## α-Ti (P63/mmc), +2% uniaxial strain along [0001]
HISS results
mean density of states in a window of roughly ±0.2 eV centred on E_F: 0.533 states/eV per atom
⟨v_F⟩: 4.432 10⁵ m/s

## B4N2PAs (P3m1), +2.25% shear strain between [11-20] and [0001]
revTPSS results
mean density of states in a window of roughly ±0.2 eV centred on E_F: 0.072 states/eV per atom

## CdPt2In (Pmm2)
BEEF-vdW results
mean density of states in a window of roughly ±0.2 eV centred on E_F: 0.291 states/eV per atom
⟨v_F⟩: 10.58 10⁵ m/s

## Ir3Co (Pm-3m), on the lattice of Ir3Rh
HSE12s results
mean density of states in a window of roughly ±0.2 eV centred on E_F: 0.618 states/eV per atom
spin polarization P close to the Fermi level: -19.26 %
maximum local spin moment: 2.558 μ_B

## FeNiP (P4/nmm)
DFT (LDA) results
mean density of states in a window of roughly ±0.2 eV centred on E_F: 0.896 states/eV per atom
spin polarization P close to the Fermi level: -68.68 %
maximum local spin moment: 1.086 μ_B

## HfZr₃Cu₂ (P4mm)
LDA (VWN) results
mean density of states in a window of roughly ±0.2 eV centred on E_F: 0.624 states/eV per atom

## Ta₂SiGe (P2/m)
vdW-DF2 results
mean density of states in a window of roughly ±0.2 eV centred on E_F: 0.482 states/eV per atom
⟨v_F⟩: 6.587 10⁵ m/s

## Ta₂WMo (Fm-3m)
DFT (PBEsol) results
mean density of states in a window of roughly ±0.2 eV centred on E_F: 0.675 states/eV per atom
⟨v_F⟩: 7.149 10⁵ m/s

## Sr₂CaCu (P4mm), in the Sr₂CaAu lattice
DFT (r2SCAN) results
remark: doubtful
mean density of states in a window of roughly ±0.2 eV centred on E_F: 0.936 states/eV per atom
⟨v_F⟩: 3.288 10⁵ m/s

## Ru2Pt (Immm)
DFT (PBEsol) results
mean density of states in a window of roughly ±0.2 eV centred on E_F: 0.802 states/eV per atom
⟨v_F⟩: 4.902 10⁵ m/s
Drude plasma energy ħω_p averaged over directions: 7.018 eV
orientationally averaged ρλ figure of merit: 6.283 10⁻¹⁶ Ω m²

## ω-Nb (P6/mmm), uniaxial strain ∥ [1-100]: +3%, transverse dimensions constant
DFT (r2SCAN) results
mean density of states in a window of roughly ±0.2 eV centred on E_F: 0.988 states/eV per atom
⟨v_F⟩: 4.643 10⁵ m/s
strain energy: 13.30 meV/atom
uniaxial tensile stress (negative in compression): 7.365 GPa

## Sn₆PbSi₃ (R3m)
hybrid DFT (HSE06) results
mean density of states in a window of roughly ±0.2 eV centred on E_F: 0.083 states/eV per atom

## SnP₃ (Pmm2)
DFT (r2SCAN) results
mean density of states in a window of roughly ±0.2 eV centred on E_F: 0.391 states/eV per atom

## Sr₂Co₂OSe₂F₂ (I4/mmm), at 12 gigapascals
DFT (PBEsol) results
remark: doubtful
mean density of states in a window of roughly ±0.2 eV centred on E_F: 0.537 states/eV per atom

## TaHfInC (P-6m2), in the TaNbInC lattice
DFT (r2SCAN) results
mean density of states in a window of roughly ±0.2 eV centred on E_F: 0.289 states/eV per atom

## Cu₂AgZn (P4/mmm)
DFT (r2SCAN) results
mean density of states in a window of roughly ±0.2 eV centred on E_F: 0.270 states/eV per atom
⟨v_F⟩: 10.82 10⁵ m/s
Drude plasma energy ħω_p averaged over directions: 8.775 eV
free-carrier plasma energy in the c direction: 8.426 eV
out-of-plane (c-axis) ρλ product: 8.840 10⁻¹⁶ Ω m²

## Ti₂HfC₃ (Immm)
DFT (PBEsol) results
mean density of states in a window of roughly ±0.2 eV centred on E_F: 0.150 states/eV per atom
G_VRH: 182.3 GPa
VRH Young's modulus: 442.3 GPa
Drude plasma energy ħω_p averaged over directions: 3.434 eV
orientationally averaged ρλ figure of merit: 26.34 10⁻¹⁶ Ω m²
ν (Hill average): 0.213

## ZrNi₅ (Cmmm), +0.8% axial strain in the [010] direction
DFT (PBEsol) results
mean density of states in a window of roughly ±0.2 eV centred on E_F: 1.022 states/eV per atom
strain energy: 0.384 meV/atom
uniaxial tensile stress (negative in compression): 1.048 GPa

## In₂Si (I4/mcm)
optB88-vdW results
mean density of states in a window of roughly ±0.2 eV centred on E_F: 0.405 states/eV per atom

## BaSrCaFeO₅ (Imm2), at 8 gigapascals
MVS results
mean density of states in a window of roughly ±0.2 eV centred on E_F: 0.287 states/eV per atom
spin polarization P close to the Fermi level: 98.49 %

## W2Ta (Cmcm)
optB86b-vdW results
mean density of states in a window of roughly ±0.2 eV centred on E_F: 0.409 states/eV per atom

## Hf₃RuGa₂ (P4/mmm)
DFT (LDA) results
mean density of states in a window of roughly ±0.2 eV centred on E_F: 0.710 states/eV per atom

## Ba2N2Br (C2/c), -2.4% uniaxial strain along [100]
DFT (PBEsol) results
mean density of states in a window of roughly ±0.2 eV centred on E_F: 0.433 states/eV per atom
strain energy: 1.818 meV/atom
uniaxial tensile stress (negative in compression): -1.076 GPa

## CaLaRu2Sn2 (P4mm), +3% biaxial strain in the (001) plane
rev-vdW-DF2 results
mean density of states in a window of roughly ±0.2 eV centred on E_F: 0.625 states/eV per atom
strain energy: 22.25 meV/atom
average in-plane stress (tensile positive): 4.629 GPa

## alpha-Ta, uniaxial strain ∥ [111]: +2.4%, transverse dimensions constant
MS-PBEl results
mean density of states in a window of roughly ±0.2 eV centred on E_F: 1.372 states/eV per atom
⟨v_F⟩: 5.883 10⁵ m/s
Drude plasma energy ħω_p averaged over directions: 8.920 eV
ω_p (basal plane): 8.919 eV
free-carrier plasma energy in the c direction: 8.921 eV
orientationally averaged ρλ figure of merit: 4.203 10⁻¹⁶ Ω m²
lab value: unstrained Ta (Im-3m): plasma energy 7.2 eV (295 K, Drude fit), plasma energy 6.2 eV

## La₂P (Pnnm)
WC results
mean density of states in a window of roughly ±0.2 eV centred on E_F: 1.166 states/eV per atom

## BaAuIn₃ (I4mm), biaxially strained by -1% in the (110) plane
PBEsol+D3(BJ) results
mean density of states in a window of roughly ±0.2 eV centred on E_F: 0.409 states/eV per atom

## WRh₂Al (I4/mmm), in the TaRh₂Al lattice
DFT (r2SCAN) results
mean density of states in a window of roughly ±0.2 eV centred on E_F: 0.924 states/eV per atom
⟨v_F⟩: 2.863 10⁵ m/s
Drude plasma energy ħω_p averaged over directions: 4.473 eV
ω_p (basal plane): 4.689 eV
free-carrier plasma energy in the c direction: 4.005 eV
orientationally averaged ρλ figure of merit: 8.610 10⁻¹⁶ Ω m²

## VSn3 (I4/mmm)
hybrid DFT (HSE06) results
mean density of states in a window of roughly ±0.2 eV centred on E_F: 0.386 states/eV per atom
spin polarization P close to the Fermi level: -5.83 %

## TaNb₂Si₆ (C222)
DFT (PBEsol) results
mean density of states in a window of roughly ±0.2 eV centred on E_F: 0.381 states/eV per atom
G_VRH: 150.6 GPa
VRH Young's modulus: 357.8 GPa
ν (Hill average): 0.188
polycrystalline longitudinal elastic wave velocity v_l: 7.546 km/s
polycrystalline shear wave velocity: 4.679 km/s

## LaAgTe (P4/nmm)
vdW-DF2 results
mean density of states in a window of roughly ±0.2 eV centred on E_F: 0.232 states/eV per atom

## MgAgSe2O6 (C2/m)
optB86b-vdW results
mean density of states in a window of roughly ±0.2 eV centred on E_F: 0.249 states/eV per atom